Task: estimate the DFT-HSE06 result for rhombohedral PbVO2 (R-3m, No. 166).
Answer: volume 14 Å³ per atom

Task: estimate the DFT-HSE06 result for cubic Cu3AsS4 (P-43m, No. 215) ((001) biaxial strain, ε = +0.8%).
Answer: volume 19 Å³ per atom
In the lab, unstrained Cu3AsS4 (Pmn21) shows a volume of 18.37 Å³/atom (diffraction).

Task: estimate the DFT-PBEsol result for tetragonal Ni4W (I4/m, No. 87).
Answer: volume 11 Å³ per atom
In experiments on it, the volume is 11.67 Å³/atom (diffraction).

Q: What does DFT-PBEsol give for orthorhombic Au3PSe4 (Pmn21, No. 31)?
A: The volume is 23 Å³ per atom.

Task: estimate the DFT-r2SCAN result for V2Au (C2/m) (-1.6% uniaxial strain along [001]).
Answer: volume 15 Å³ per atom

Task: estimate the DFT-PBEsol result for monoclinic Nb5Ti (C2/m, No. 12).
Answer: volume 17 Å³ per atom

Q: What does DFT-PBEsol give for Cs2AgAuTe2 (P-6m2)?
A: The volume is 36 Å³ per atom.

Q: What does DFT-r2SCAN give for Sr3CaPt6Zn2 (R3m)?
A: The volume is 19 Å³ per atom.

Q: What does PET-OMat-S (machine-learned potential) give for trigonal Nb4CP2N (P-3m1, No. 164)?
A: The volume is 14 Å³ per atom.

Task: estimate the GFN1-xTB (tight binding) result for tetragonal SnGe5Si2 (I-4, No. 82).
Answer: volume 24 Å³ per atom

Task: estimate the r²SCAN+D3(BJ)-ATM result for BaO4Br2 (Ccce).
Answer: volume 19 Å³ per atom

Task: estimate the BEEF-vdW result for trigonal AuRu (P-3m1, No. 164).
Answer: volume 16 Å³ per atom

Q: What does PET-OMAD-S (machine-learned potential) give for orthorhombic InTlS (Cmcm, No. 63) ((001) biaxial strain, ε = -2.4%)?
A: The volume is 25 Å³ per atom.

Task: estimate the DFT-r2SCAN result for rhombohedral TlZnAsSe (R3m, No. 160).
Answer: volume 27 Å³ per atom

Task: estimate the DFT-HSE06 result for TlTaF6 (R-3m).
Answer: volume 19 Å³ per atom

Q: What does DFT-HSE06 give for CaSn2S3 (I4/mmm) (+1% uniaxial strain along [100])?
A: The volume is 24 Å³ per atom.

Q: What does DFT-PBEsol give for orthorhombic In2Ga3AsBi4 (Imm2, No. 44)?
A: The volume is 32 Å³ per atom.

Q: What does vdW-DF3-opt1 give for Ba3V2O8 (R-3m)?
A: The volume is 16 Å³ per atom.
When it is measured, the volume is 15.79 Å³/atom (diffraction).

Q: What does DFT-HSE06 give for tetragonal NiRu2Sc3 (P4/mmm, No. 123)?
A: The volume is 16 Å³ per atom.

Q: What does DFT-PBEsol give for Sr4SeS5 (Cm)?
A: The volume is 25 Å³ per atom.

Q: What does DFT-HSE06 give for orthorhombic CuV3 (Cmmm, No. 65) (at a pressure of 10 GPa)?
A: The volume is 12 Å³ per atom.

Task: estimate the DFT-PBEsol result for orthorhombic ZnBeTe2 (Pmn21, No. 31) (+2.4% [001] uniaxial strain).
Answer: volume 25 Å³ per atom

Task: estimate the PET-OMAD-S (machine-learned potential) result for orthorhombic In3Pt3Zr2Hf (Amm2, No. 38).
Answer: volume 19 Å³ per atom

Q: What does DFT-r2SCAN give for monoclinic TaNa3Se3S (Cm, No. 8)?
A: The volume is 31 Å³ per atom.